Computed values

| compound | symmetry | experiment | theory | mean atomic volume [Å³ per atom] |
|---|---|---|---|---|
| MgO | Fm-3m | volume = 9.34 Å³/atom (diffraction) | PBE | 9.6 |